Calculated properties

ordered CdSe<sub>0.2</sub>Te<sub>0.8</sub> (space group Imm2), (100) slab, 9.1 Å film / HSE06 / ionization potential (IP): 5.9 eV
CrZrCN (space group R3m) / GGA-PBEsol (remark: not the ground state) / computed energy band gap: 0.0 eV
MgCd2Hg2Te5 (space group Imm2), (010) surface, 9.2 Å film / HISS / computed minimum vertical band gap: 2.107 eV
HfSnO<sub>4</sub> (space group Pnc2) / HSE06 / SnO<sub>2</sub>–HfO<sub>2</sub> mixing energy (Pbcn endmembers as reference): 14.99 meV atom⁻¹
BeP<sub>2</sub> (space group P4<sub>1</sub>2<sub>1</sub>2), (001) slab, 4.2 Å film / GGA-PBEsol / ionization potential (IP): 5.5 eV
rhombohedral Sb<sub>2</sub>Te<sub>3</sub> (space group R-3m), Bi<sub>Sb</sub> center, 1 in 14 / PET-OMat-S (machine-learned potential) (remark: doubtful: it includes the strain energy of another functional's geometry) / energy of substitution: -0.2 eV
Co, thin film exposing the (0001) face, about 15 Å thick, with Ni for the outermost Co / HSE06 / computed energy band gap: 0.0 eV
In<sub>7</sub>As<sub>3</sub>Sb<sub>4</sub> (space group C2/m), Hg<sub>In</sub> center (next to 1 As and 5 Sb), 1 in 21 / HSE06 / N(E) within ~0.4 eV of E<sub>F</sub>: 0.414 states/eV per atom
LiBaBiI<sub>6</sub> (space group P312) / r²SCAN / elastic stiffness c44: 8.47 GPa / highest Γ-point phonon frequency of the simulation cell: 188.0 cm⁻¹ / Voigt-Reuss-Hill Poisson ratio ν<sub>VRH</sub>: 0.336 / longitudinal wave speed c<sub>L</sub> in a polycrystal: 2.353 km/s / polycrystalline shear wave velocity: 1.171 km/s / Debye temperature from elastic constants: 110.5 K
ordered GeS<sub>0.5</sub>Te<sub>0.5</sub> (space group P2<sub>1</sub>/m), (010) slab, 10.0 Å film / HSE06 / mean nearest-neighbour (NN) spacing: 2.463 Å / extent of the slab's atomic coordinates along the surface normal: 8.112 Å / shortest interatomic distance: 2.216 Å
Cd<sub>2</sub>HgS<sub>3</sub> (space group P6<sub>3</sub>mc), H<sub>i</sub><sup>×</sup> center, 36-atom cell, from the pure elements / r²SCAN+D3(BJ) / E<sub>form</sub>: 1.4 eV
MgSn2O3 (space group Pmmn), neutral Mg vacancy, 24-atom cell / HSE06+D3(BJ) / computed electronic gap between occupied and empty levels: 0.000 eV
Ag<sub>2</sub>SnGeTe<sub>4</sub> (space group Fmm2), Ag<sub>Ge</sub><sup>×</sup> center, 32-atom cell / BEEF-vdW / N(E) within ~0.4 eV of E<sub>F</sub>: 0.339 states/eV per atom
PdSe (space group P4<sub>2</sub>/mmc) / GGA-PBEsol / volume: 21 Å³ per atom; vs experiment: PdSe (P42/mbc): volume 19.50 Å³/atom (153 K, diffraction)
Pb<sub>2</sub>Sn<sub>2</sub>SeTe<sub>3</sub> (space group R3m), Sb<sub>Te</sub> center (next to 6 Sn), 16.7% Sb / r²SCAN / cell parameter a: 4.464 Å / unit-cell parameter c: 44.12 Å / ⟨d⟩ from the doped site to its 6 NNs: 3.062 Å / relative change in mean atomic volume: -2.018 %
SrMg<sub>2</sub>F<sub>6</sub> (space group P-31m), (11-20) slab, 5.2 Å film / PET-MAD-S 1.6+D3(BJ) (machine-learned potential) / γ<sub>surf</sub>: 0.8 J/m²